Calculated properties

DFT (PBE) run on liberite (lithium beryllium silicate) finished: volume per atom = 9.1 Å³/atom [lab value: volume 8.88 Å³/atom (diffraction)]
DFT (r2SCAN) run on RbNa(NO3)2 in Cm, No. 8 finished: volume per atom = 14.3 Å³/atom
DFT (r2SCAN) run on RbFe(SeO4)2 in C2/m, No. 12 finished: volume per atom = 17.2 Å³/atom
HSE06+D3 run on Th2IrCl2 in P-3m1, No. 164 finished: volume per atom = 26.9 Å³/atom
hybrid DFT (HSE06) run on lutetia in Pnma, No. 62 finished: volume per atom = 13.2 Å³/atom [lab value: Lu2O3 (I213): volume 13.94 Å³/atom (diffraction)]
DFT (PBE) run on K5AuP2 in P63/mmc, No. 194 finished: volume per atom = 33.2 Å³/atom [lab value: volume 32.18 Å³/atom (diffraction)]
r²SCAN+U run on CoAsO4 in Cmmm, No. 65 finished: volume per atom = 8.9 Å³/atom
rev-vdW-DF2 run on La2CBr2 in P-3m1, No. 164 finished: volume per atom = 28.1 Å³/atom
r²SCAN+rVV10 run on tantalum trifluoride in P-1, No. 2 finished: volume per atom = 14.8 Å³/atom
hybrid DFT (HSE06) run on Fe3CrO6 in Pc finished: volume per atom = 9.9 Å³/atom
DFT (r2SCAN) run on EuZr(BO3)2 in P21/m finished: volume per atom = 11.3 Å³/atom
DFT (r2SCAN) run on Li5CuO3 in C2/m, No. 12 finished: volume per atom = 8.8 Å³/atom
r²SCAN+rVV10 run on NiFeS2 in Pccm finished: volume per atom = 16.8 Å³/atom
DFT (r2SCAN) run on HfZrGe4 in Amm2, No. 38 finished: volume per atom = 18.0 Å³/atom
DFT (r2SCAN) run on copper iron selenide in R3m, No. 160 finished: volume per atom = 21.2 Å³/atom [lab value: CuFeSe2 (P-42c): volume 21.12 Å³/atom (diffraction)]
DFT (r2SCAN) run on Cs3Li2In3Br12 in Pm, No. 6 finished: volume per atom = 32.4 Å³/atom
DFT (r2SCAN) run on potassium hexafluorocobaltate(III) in P21/c, No. 14 finished: volume per atom = 15.5 Å³/atom
DFT (r2SCAN) run on RhSi in Pnma, no spin finished: volume per atom = 13.7 Å³/atom [lab value: RhSi (P21/c): volume 13.04 Å³/atom (diffraction)]
HSEsol run on Cs2PtSb2 in Cmcm, No. 63 finished: volume per atom = 40.1 Å³/atom
HSEsol run on Cs2Mg2Te3 in C2/m, No. 12 finished: volume per atom = 39.6 Å³/atom
DFT (r2SCAN) run on CsMgPO4 in P-3 finished: volume per atom = 16.7 Å³/atom [lab value: CsMgPO4 (P21/c): volume 16.86 Å³/atom (200 K, diffraction)]
DFT (r2SCAN) run on GdCuPb in P63/mmc finished: volume per atom = 23.0 Å³/atom
DFT (r2SCAN) run on Zr2Ir5AlB2 in P4/mbm, No. 127 finished: volume per atom = 13.7 Å³/atom
DFT (r2SCAN) run on CsCr3S3 in P63/m, No. 176 finished: volume per atom = 23.6 Å³/atom
DFT (PBE) run on La5Bi3I in P63/mcm finished: volume per atom = 33.0 Å³/atom
r²SCAN+U run on CdVF4 in P21/c, No. 14 finished: volume per atom = 13.7 Å³/atom
DFT (r2SCAN) run on vanadium monoselenide in P63/mmc, No. 194 finished: volume per atom = 18.4 Å³/atom [lab value: volume 16.59 Å³/atom (diffraction)]
r²SCAN+rVV10 run on Cs3HgBr5 in I4/mcm, No. 140 finished: volume per atom = 39.0 Å³/atom [lab value: Cs3HgBr5 (Pnma): volume 40.47 Å³/atom (diffraction)]
r²SCAN+rVV10 run on Zn6Sb5 in R-3c finished: volume per atom = 23.4 Å³/atom [lab value: volume 24.37 Å³/atom (diffraction)]
r²SCAN+rVV10 run on chromium dioxide in I-42d, No. 122 finished: volume per atom = 15.9 Å³/atom [lab value: CrO2 (P42/mnm): volume 9.50 Å³/atom (diffraction)]
DFT (r2SCAN) run on Zr2Ta3B14 in Amm2, No. 38 finished: volume per atom = 9.0 Å³/atom
r²SCAN+U run on Fe8O9 in P-3, No. 147 finished: volume per atom = 10.3 Å³/atom